Simulation summary

Calculations on Mg substituting for Sn in Si$_{4}$Ge$_{3}$Sn [R3m, #160] (1 of 4 replaced) with DFT-PBE yield an energy of substitution of 0.7 eV.
With DFT-PBEsol, we obtain for a (11$\bar{2}$0)-oriented ScAlN$_{2}$ surface [R$\bar{3}$m, #166] (t$_{film}$ = 7.6 Å) a conduction band minimum below the vacuum level of 3.3 eV.
With optB88-vdW, we obtain for a sheet of graphite (C) [P63/mmc] (2 layers) (remark: doubtful) a vacuum work function of 4.6 eV. Experimentally, C (graphene, P63/mmc) has a work function of 4.46 eV (monolayer, threshold X-PEEM).
With DFT-r2SCAN, we obtain for the neutral N vacancy (next to 1 Hf, 2 Ti and 3 Zr) in HfZr$_{2}$TiN$_{4}$ [P2/m, #10] (calculated in a cell of 32 atoms) an average outward movement of the atoms coordinating the defect site of 0.067 Å and a maximum host-atom displacement Δr$_{max}$ of 0.118 Å.
With DFT-PBEsol, we obtain for a (010)-oriented In$_{3}$GaP$_{2}$As$_{2}$ surface [Cm, #8] (t$_{film}$ = 8.3 Å) an IP of 5.1 eV.
With DFT-r2SCAN, we obtain for a neutral As antisite on the Ru site in marcasite-type RuAs$_{2}$ [Pnnm, #58] (Ru-rich limit, 24-atom supercell) an E$_{f}$ of 5.1 eV.
With PBE+D3(BJ), we obtain for an isolated sheet of SnPtS$_{4}$ [P2/m, #10] (number of layers: 1) an average nearest-neighbour interatomic distance of 2.430 Å, a thickness between the outermost atoms of 2.827 Å, a lattice constant a of 3.607 Å and a b lattice parameter of 6.231 Å.
Calculations on a (100)-oriented CdZn$_{2}$S$_{2}$Se surface [I$\bar{4}$m2, #119] (t$_{film}$ = 7.9 Å) with DFT-r2SCAN yield a surface energy per unit area of 0.5 J/m2.
With DFT-PBEsol, we obtain for CdS [P63/mmc] an E$_{f}$ of -0.5 eV per atom. In experiments on CdS (ZnS type), the formation enthalpy is -162 kJ/mol.
Calculations on Si substituting for Sb (5-fold site) in SrCu$_{2}$Sb$_{2}$ [Cmme, #67] (1 of 12 replaced) with DFT-r2SCAN yield an energy of substitution of 0.6 eV.
Calculations on a neutral Zr vacancy in ZrTe [P-6m2] (36-atom cell, Te-rich) with DFT-PBEsol yield an E$_{f}$ of 0.3 eV.
With DFT-HSE06, we obtain for the (110) surface of zinc-blende AlP [F-43m] (5.8 Å film) a calculated VBM–CBM gap of 1.1 eV. When bulk AlP (zincblende, F-43m) is measured, the band gap is 2.45 eV (298 K, indirect).
With PBE+D3(BJ), we obtain for neutral interstitial Zr in ZrSn$_{3}$S$_{3}$Se$_{5}$ [Pm, #6] (calculated in a cell of 24 atoms) a calculated ε(lowest unoccupied) − ε(highest occupied) of 0.000 eV.
With PBE+D3(BJ), we obtain for an isolated sheet of ε-InSe (number of layers: 3) an IP of 5.5 eV.
With DFT-PBE, we obtain for AlInN$_{2}$ [P$\bar{4}$m2, #115] a Debye temperature Θ$_{D}$ from the average sound velocity of 538.2 K.
With DFT-r2SCAN, we obtain for the (010) surface of Cd3SeTe2 [Imm2] (20.2 Å film) a surface energy per unit area of 0.3 J/m2.